DFT results

GGA-PBE gives MoSnLi2O6 (R3) an average electron effective mass of 0.86 m0.

GGA-PBEsol predicts that ordered AlIn0.5Ga0.5O3 (R3) (at 6 GPa) has a calculated minimum direct energy gap of 3.613 eV.

optB88-vdW gives ordered CdSe0.25Te0.75 (R3m) (+3% biaxial strain parallel to (10-10)) an average volume per atom of 36.1 Å^3/atom.

rev-vdW-DF2 gives BN (P-6m2) a calculated band-gap energy of 4.29 eV. As measured, it has an optical gap of 6.04 eV (deep-UV cryogenic micro-photoluminescence of the exciton).

PET-OMAD-S (machine-learned potential) predicts that SnSb (P4/mmm) has an average volume per atom of 28.2 Å^3/atom. As measured, SnSb (Fm-3m) has a volume of 28.79 Å³/atom (diffraction).

GGA-PBE gives WTa (R-3m) a density of states N(E) averaged over approximately EF ± 0.4 eV of 0.733 states/eV per atom and a ΔE vs. Cmmm order of -7.841 meV/atom.

PET-OMat-S (machine-learned potential) predicts that TlAgSe2 (I41/amd) has a Voigt–Reuss–Hill shear modulus of 18.99 GPa, a Young's modulus E in the Hill approximation of 50.41 GPa, an energy relative to the P3m1 phase of 39.52 meV/atom, an isotropic Poisson ratio (VRH) of 0.327, an aggregate compressional wave velocity VP of 3.021 km/s and a polycrystalline transverse sound velocity of 1.531 km/s.

GLLB-SC gives PbSrAsBr (Pmm2) a hole conductivity effective mass (directional harmonic mean) of 0.957 m0.

GFN1-xTB (tight binding) predicts that ordered Ge0.25Si0.75 (P-4m2) has an average volume per atom of 22.6 Å^3/atom.

DFT-LDA gives an atomically thin sheet of ordered Sn0.5Ge0.5Se (both in-plane lattice constants changed by +1.5%) a calculated minimum direct energy gap of 1.025 eV.

GGA-PBEsol predicts that NbW2RuO8 (Cmmm) (+4.5% strain along the [001] axis, no transverse cell relaxation) has a strain energy Es of 24.26 meV/atom and a uniaxial stress (+ tensile, − compressive) of 15.62 GPa.

GGA-PBE gives GaScO3 (R3c) (same cell size and shape as ScInO3) a calculated minimum direct energy gap of 2.549 eV.

PBE+rVV10L predicts that PbSiP2 (R3m) (at 2 GPa) has an average volume per atom of 24.8 Å^3/atom.

GGA-PBEsol predicts that AgAu3Pd2 (C2/m) has a density of states N(E) averaged over approximately EF ± 0.2 eV of 0.341 states/eV per atom.

GGA-PBE gives MoRu6Si6 (P6/mmm) an average volume per atom of 14.3 Å^3/atom.

GGA-PBEsol predicts that Al6AgAuLa2 (P4mm) (uniaxially strained by +2% along [010]) has a cell parameter a of 4.377 Å, a c lattice constant of 10.86 Å, a mass density of 5.945 g cm⁻³, a nearest-neighbor distance averaged over all atoms of 2.668 Å, a shortest Al–X distance (X in the first shell) of 2.487 Å and a longest Al bond length in the first coordination shell of 2.711 Å.

revPBE predicts that Bi3AlSc2 (P-6m2) has a density of states N(E) averaged over approximately EF ± 0.2 eV of 0.383 states/eV per atom.

HSE06@PBE gives In4Ga2P5As (Pm) (+1% biaxial strain in the (100) plane) a calculated minimum direct energy gap of 0.972 eV.

vdW-DF-cx predicts that 3R-NbS2 (R3m) (+1.5% shear strain between [0001] and [11-20]) has a density of states N(E) averaged over approximately EF ± 0.2 eV of 0.861 states/eV per atom and an average electron speed at the Fermi level of 2.513 10⁵ m/s.

MACE-MPA-0 (machine-learned potential) predicts that an atomically thin sheet of PdTa2Se6 (uniaxial ΔL/L0 = -0.8% along the in-plane direction orthogonal to a shortest lattice vector) has a strain energy Es of 0.582 meV/atom and a uniaxial stress as force per unit width (positive for tension) of -0.653 N/m.

GGA-PBEsol predicts that InAgNi (P3m1) (same cell size and shape as NiCuIn) has a nearest-neighbor distance averaged over all atoms of 2.486 Å and a mean bond length between the Ag site and its 14 nearest neighbours of 2.853 Å.

PBE+D3(BJ) predicts that 2H β-GaSe has a hole conductivity effective mass (directional harmonic mean) of 0.215 m0. When GaSe (P63/mmc) is measured, the hole mass is 0.2 m_e (hexagonal, along c).

CHGNet 0.3.0 (machine-learned potential) predicts that Nb has a bulk modulus of 132 GPa. In experiments on it, the bulk modulus is 170.2 GPa (bcc).

PBE+U predicts that KMn2F5 (Imma) has a cell parameter a of 6.344 Å, a unit-cell edge length b of 7.665 Å and a c lattice constant of 11.23 Å.